Computed values

## BaCuSb (barium copper antimonide) (P63/mmc, no. 194)
HSEsol results
theoretical band-gap energy: 0.21 eV

## tetragonal LiBO2
DD-r²SCANH results
theoretical band-gap energy: 11.42 eV
lab value: LiBO2 (P21/c): optical gap 7.56 eV (vacuum-UV transmission cutoff)